DFT results

[GW (G0W0@r²SCAN)] NaYS₂ (sodium yttrium sulfide) [R3̄m]: computed band gap = 4.0 eV [experiment: NaYS2 (R-3m): band gap = 4.01 eV (doped, band edge in photoluminescence excitation)]
[DFT-HSE06] BF₄Tl [I4₁/amd]: formation energy = -2.8 eV/atom
[r²SCAN+rVV10] RbN3 [C2/m]: change of the mean refractive index with pressure = 34.48 10⁻³ per GPa, largest stress-optic coefficient = 79.8 per TPa, largest acousto-optic figure of merit for longitudinal sound = 53.38 10⁻¹⁵ s³/kg, largest Brillouin figure n⁷p²/ρv = 1961.3 10⁻⁹ m² s/kg
[r²SCAN+rVV10] CsAgBrCl [P4/nmm]: volume = 33 Å³/atom
[a calculation of effective masses (r²SCAN on HSE06's structure, without spin-orbit coupling)] TlAgSe (thallium silver selenide) [Pnma]: mean hole mass = 0.64 mₑ, density-of-states mass of the electrons = 0.47 mₑ, electron mass in the lightest direction = 0.16 mₑ, electron mass in the heaviest direction = 0.44 mₑ, electrons' distance to the next band at their edge = 0.75 eV, density-of-states mass of the holes = 1.55 mₑ
[DFT-r2SCAN] Li₃Pt₂ intermetallic [R3̄m]: volume = 14 Å³/atom
[DFT-HSE06] TlAlF₄ (thallium aluminum fluoride) [C2/c] (remark: without LO-TO splitting): highest zone-center phonon = 654 cm-1
[r²SCAN+rVV10] BrCaSb [P4/nmm]: share of sunlight that a flat surface absorbs = 42 %, plasmonic quality −ε1/ε2 at 633 nm = 1.35, reflectance at 633 nm = 65 %, transmittance of daylight through a film 10 nm thick = 76 %, contrast of the reflectance between polarisations at 633 nm = 61 points, ratio of the second-greatest to the greatest of the three principal plasma energies = 1
[r²SCAN+rVV10] LiCl₃ (lithium chloride) [C2/m]: volume = 21 Å³/atom
[r²SCAN+rVV10] antiperovskite NSbSr₃ [Pm3̄m]: density = 4.81 g/cm³, energy above competing phases = -105 meV/atom, cohesive energy = 3.85 eV/atom
[r²SCAN+rVV10] YThTe4I [Pmm2]: computed least direct gap = 1.07 eV
[DFT-r2SCAN] BaLa₂O₄ (barium lanthanum oxide) [Fd3̄m]: volume = 21 Å³/atom
[DFT-r2SCAN] Ba₂CaUO₆ (barium calcium uranium oxide) [P2₁/c]: density = 6.58 g/cm³, energy above competing phases = -52 meV/atom, cohesive energy = 6.26 eV/atom
[DFT-HSE06] PbSn₂Br₆ (lead tin bromide) [C2/m]: computed band gap = 2.9 eV
[r²SCAN+rVV10] NbMo₂Be intermetallic [P4₂/mmc]: density = 8.37 g/cm³, energy above competing phases = 261 meV/atom, cohesive energy = 5.60 eV/atom, states at Fermi level = 0.98 per eV per atom
[DFT-r2SCAN] Ce₂ZrO₆ (cerium zirconium oxide) [P3̄m1]: formation energy = -3.7 eV/atom
[r²SCAN+rVV10, from the optical spectrum] Li₂SrBi₂ intermetallic [P4/nmm]: plasma energy of the free electrons = 4.77 eV
[r²SCAN+rVV10] Rb4Hg3Sn3F18 [P-3]: computed band gap = 2.5 eV
[DFT-HSE06] Br₂ClGeTl [Cm]: computed band gap = 1.4 eV
[DFT-r2SCAN] GeP2 [Pbam]: volume = 23 Å³/atom
[r²SCAN+D4] Bi₂S₃ (bismuth sulfide) [R3̄m]: volume = 26 Å³/atom [experiment: Bi2S3 (Pnma): volume = 24.91 Å³/atom (diffraction)]
[DFT-HSE06] cubic perovskite CaH₃Rb: computed least direct gap = 4.46 eV
[r²SCAN+U+rVV10] O1-NiO2 [P-3m1], temperature: 300: lattice thermal conductivity in its best direction at 300 K by the Boltzmann equation in r2SCAN = 415.16 W/(m K), lattice thermal conductivity in r2SCAN at 300 K in the worst direction = 5.39 W/(m K), ratio of the lattice thermal conductivity in r2SCAN at 300 K in the best direction to that in the worst = 77.1, mean lattice thermal conductivity with one isotope of each element at 300 K by the Boltzmann equation in r2SCAN = 339.57 W/(m K), mean width of the phonons, as a share of their frequency, at 300 K by the Boltzmann equation in r2SCAN = 0.2 %, free path beyond which half of the heat is carried at 300 K by the Boltzmann equation in r2SCAN = 199.0 nm
[r²SCAN+rVV10] K₃NbSe₄ (potassium niobium selenide) [Pnma]: computed band gap = 2.1 eV
[DFT-HSE06] LiCaP (lithium calcium phosphide) [Pnma]: computed band gap = 2.0 eV
[r²SCAN+rVV10] Cs₆O₂Te [P3̄1m]: density = 4.30 g/cm³, cohesive energy = 2.63 eV/atom
[DD-RSH-CAM with spin-orbit coupling] MgIn₂Se₄ (magnesium indium selenide) [R3̄m]: computed band gap = 1.6 eV
[r²SCANh] GeS₄Sr₂ [P2₁]: computed band gap = 3.7 eV
[Boltzmann equation in PET-MAD, on a structure that the potential relaxed and DFT didn't] scheelite-type PbWO4 [I41/a], temperature: 300: mean lattice thermal conductivity at 300 K by the Boltzmann equation in a learned potential = 1.34 W/(m K), lattice thermal conductivity in its best direction at 300 K by the Boltzmann equation in a learned potential = 1.38 W/(m K), lattice thermal conductivity in its worst direction at 300 K by the Boltzmann equation in a learned potential = 1.26 W/(m K), ratio of the best direction's lattice thermal conductivity to the worst's at 300 K by the Boltzmann equation in a learned potential = 1.10, mean lattice thermal conductivity with one isotope of each element at 300 K by the Boltzmann equation in a learned potential = 1.34 W/(m K), mean width of the phonons, as a share of their frequency, at 300 K by the Boltzmann equation in a learned potential = 5.2 %
[DFT-HSE06] NaIn(CO3)2 [Pbcn]: volume = 12 Å³/atom
[phonons alone in r²SCAN, at 300 K] MoTcP₂ (molybdenum technetium phosphide) [P6̄m2]: mean free path of electrons at 300 K in r2SCAN = 7.3 nm
[r²SCAN+D4] Cl₂O₃TeZn₂ [P2₁/c]: volume = 19 Å³/atom [experiment: Cl2O3TeZn2 (Pccn): volume = 19.34 Å³/atom (123 K, diffraction)]